Calculated properties

orthorhombic TlSbSTe (space group Pmm2, no. 25) by SCAN → average DOS within approximately ±0.4 eV of the Fermi level 0.418 states/eV per atom
Ca5CdO6 (space group Cm), -0.75% uniaxial strain along [100] by PBE0+D4 → calculated energy gap 4.51 eV
Ag3Cu3Sn2 (space group Amm2), -1% biaxial strain in the (010) plane by PBE → calculated energy gap 0.00 eV
trigonal VMo3N4 (space group P-3m1, no. 164), under biaxial strain of +2% in the (0001) plane by PET-OMat-S (machine-learned potential) → mean atomic volume 10.0 Å³ per atom
orthorhombic SiO2 (space group C222_1, no. 20), +3% strain along the [001] axis, no transverse cell relaxation by r2SCAN → ΔE vs. the undeformed cell 2.286 meV atom⁻¹, σ_uniaxial (tensile > 0) 1.900 GPa
zinc-blende GaN by HSE06@PBE → calculated energy gap 3.03 eV [measured: band gap 3.3 eV (zincblende, 0 K)]
rhombohedral Zr2FeAu3 (space group R-3m, no. 166) by PET-OMat-S (machine-learned potential) → mean atomic volume 18.1 Å³ per atom
rhombohedral InYN2 (space group R3m, no. 160) by WC → harmonic mean of the directional hole effective masses 1.587 m0
face-centered cubic Co by PBE → C12 165.4 GPa, C44 139.9 GPa, largest atomic spin magnetic moment 1.677 μB, polycrystalline Poisson's ratio ν (Hill average) 0.292, polycrystalline longitudinal elastic wave velocity vl 6.117 km/s, aggregate shear-wave velocity VS 3.316 km/s [measured: C12 160 GPa (298 K), C44 92 GPa (298 K), Poisson's ratio 0.337 (β (fcc), 298 K); Co (P63/mmc): transverse speed of sound 3.1 km/s (293 K); Co (cubic close-packed (fcc), nanocrystalline, Fm-3m): ordered moment 1.8 μB (film, 21.6 nm, for Co, 300 K, SQUID magnetometry); Co (hcp, P63/mmc): longitudinal speed of sound 5730 m/s, or 5.73 km/s (293 K)]
hexagonal MgZnNF (space group P-6m2, no. 187), under biaxial strain of -3% in the (0001) plane by PBE (remark: without LO-TO splitting) → top zone-centre optical mode 479 cm^-1
InGaAl2N4 (space group P3m1), -1% biaxial strain in the (0001) plane by PET-OMat-S+D3(BJ) (machine-learned potential) → ΔE vs. the undeformed cell 2.843 meV atom⁻¹, mean in-plane stress (negative in compression) -3.896 GPa
quartz-type GeO2 by RPBE (remark: doubtful: it includes the strain energy of another functional's geometry) → E_form -1.44 eV/atom [measured: formation enthalpy -132.58 kcal/mol (hexagonal, 298 K, fluorine bomb calorimetry)]
trigonal In3PAs2 (space group P3m1, no. 156) by PBEsol → unit-cell parameter a 4.250 Å, unit cell dimension c 10.42 Å, mass density 5.351 g cm⁻³, average nearest-neighbor distance 2.587 Å
zinc-blende InSb (space group F-43m), -2% uniaxial strain along [110] by PBE+D3 → mean atomic volume 35.6 Å³ per atom [measured: unstrained InSb (F-43m): volume 34.12 Å³/atom (diffraction)]
orthorhombic NiCdZnO3 (space group Imm2, no. 44) by PBE → mean atomic volume 13.5 Å³ per atom
rhombohedral Ni2Al5 (space group R-3m, no. 166), under biaxial strain of +1.6% in the (0001) plane by PET-OMat-S (machine-learned potential) → mean atomic volume 14.5 Å³ per atom
TiBr2, isolated sheet by r2SCAN → ionization potential (IP) 4.60 eV
NiSe (space group P42/mmc), +3% uniaxial strain along [001], other dimensions held by r2SCAN+SOC → mean Fermi velocity ⟨vF⟩ 1.451 10⁵ m/s
tetragonal ReMoO6 (space group P4/nmm, no. 129) by WC (remark: doubtful: it includes the strain energy of another functional's geometry) → E_form -1.84 eV/atom
orthorhombic Na2MnSi2O6 (space group Fdd2, no. 43) by PBE+U → mean atomic volume 13.8 Å³ per atom
Hf2TeSeS2, isolated sheet by HSE06@PBE → calculated direct band gap 1.532 eV
rhombohedral KNaF2 (space group R-3m, no. 166), sheared by +6.75% between the [11-20] and [0001] axes by PBEsol → average nearest-neighbor distance 2.367 Å, smallest first-neighbour distance of fluorine 2.311 Å, longest F–neighbour distance in the first coordination sphere 2.654 Å
Mn3Ga (space group Pm-3m) by AM05 → net magnetic moment μ 1.09 μB per atom [measured: Mn3Ga (tetragonal D0_22, I4/mmm): saturation moment per atom 0.25 μB (approximate value)]
trigonal Ti2CN (space group P-3m1, no. 164) by PBE → average DOS within approximately ±0.2 eV of the Fermi level 0.423 states/eV per atom, mean Fermi velocity ⟨vF⟩ 3.750 10⁵ m/s